Calculated properties

According to HSE06, the (11-20) surface of PtAg2Cu3 in R3m (8.1 Å film) has a calculated energy gap of 0.00 eV.

According to LDA, a neutral Vac$_\text{In}$ center (site 7 of 7) in In$_{7}$GaSe$_{8}$ in P3m1 (48-atom cell) (remark: doubtful) has a net spin magnetisation per cell of 0.333 μB and a highest spin moment of any atom of 0.032 μB.

At the PBEsol level, LiGeSe$_{2}$ in P$\bar{1}$ shows an a of 6.688 Å, a b-axis lattice constant of 8.597 Å and a unit-cell edge length c of 10.55 Å. In the lab, LiGeSe2 (P-1) shows a = 6.773, b = 8.68, c = 10.63 Å (single crystal, 296 K, single-crystal X-ray diffraction, on the paper's own axes).

At the LDA level, a neutral Vac$_\text{In}$ center (site 3 of 4) in In$_{4}$Ga$_{2}$As$_{3}$Sb$_{3}$ in P1 (36-atom cell, from the pure elements) (remark: doubtful: it includes the strain energy of another functional's geometry) shows a defect formation enthalpy ΔH$_{f}$ of 3.14 eV.

According to optPBE-vdW, a H$_\text{O}$ center (site 1 of 2) in hexagonal BaTiO$_{3}$ in P6$_{3}$/mmc (1 in 18) has a calculated largest E$_{g}$ near the Fermi energy of 2.173 eV and a calculated energy gap between occupied and unoccupied states of 0.000 eV. In the lab, undoped BaTiO3 (P4mm) shows a band gap of 3.25 eV.

At the HSE06 level, the (010) surface of FeNi5 in Cmmm (15.6 Å film) shows a calculated energy gap of 0.00 eV.

At the SG4 level, a (010) slab of RuBiAs in P2$_{1}$/c (9.7 Å film) shows a WF of 4.27 eV.

At the HSE12s level, a (010) slab of PbCd$_{2}$SeTe$_{2}$ in Cm (9.0 Å film) shows an E$_{vac}$ − E$_{CBM}$ of 3.37 eV.

At the PBEsol level, a (100) slab of Sr$_{3}$AsSb in Pmmn (4.7 Å film) shows an E$_{vac}$ − E$_{VBM}$ of 2.85 eV.

According to optB88-vdW, Y$_{2}$CBr$_{2}$ in R$\bar{3}$m has an electron band mass of 0.49 m₀.

According to HSE06, an Au$_\text{Cu}$ center in 3R-CuInO$_{2}$ (1 in 7) has a calculated largest E$_{g}$ near the Fermi energy of 1.609 eV and a calculated energy gap between occupied and unoccupied states of 1.609 eV.

According to r²SCAN, RuAlO$_{4}$ in P2$_{1}$/c has an a of 5.354 Å, a b-axis lattice constant of 4.497 Å and a unit-cell edge length c of 5.382 Å.